rSCAN run on InGaS2 (Pmn21), on the lattice of InGaSe2 finished: calculated band gap = 1.69 eV
GLLB-SC run on Cu2Se (R-3m) finished: calculated band gap = 2.24 eV; vs observed: Cu2Se (phase not stated): band gap = 1.2 eV (possibly direct)
LDA run on ordered CdS0.5Se0.5 (Pmn21), in the unit cell of Sn2SSe finished: calculated band gap = 0.00 eV
TASK run on ZnSe (P63mc), in the unit cell of ZnS finished: calculated band gap = 3.72 eV; vs observed: unstrained ZnSe (wurtzite, P63mc): band gap = 2.8 eV (300 K, direct)
PBEsol run on LaYGa2O6 (R32), at 5 GPa finished: calculated band gap = 3.72 eV
PW91 run on InGaAl2P4 (P3m1) finished: calculated band gap = 1.06 eV
rev-vdW-DF2 run on WTaSe3Te (P3m1), -2.4% (0001) biaxial strain finished: calculated band gap = 0.00 eV
LDA run on AlB2-type VB2 (P6/mmm) finished: calculated band gap = 0.00 eV; vs observed: band gap = 0 eV (a metal, no gap)
GW (G₀W₀@PBE) run on Ga2CS (P3m1) finished: calculated band gap = 1.84 eV
GW (G₀W₀@PBE) run on ordered MoS0.5Se1.5 (P-6m2), -1.5% (0001) biaxial strain finished: calculated band gap = 0.82 eV
GW (G₀W₀@PBE) run on alpha-LiGaO2 (R-3m), -1% uniaxial strain along [0001] finished: calculated band gap = 6.14 eV; vs observed: unstrained LiGaO2 (Pna21): band gap = 5.6 eV (powder, optical band gap)
PBE+U run on ferroelectric LiTaO3 (R3c) finished: calculated band gap = 3.63 eV; vs observed: band gap = 4.7 eV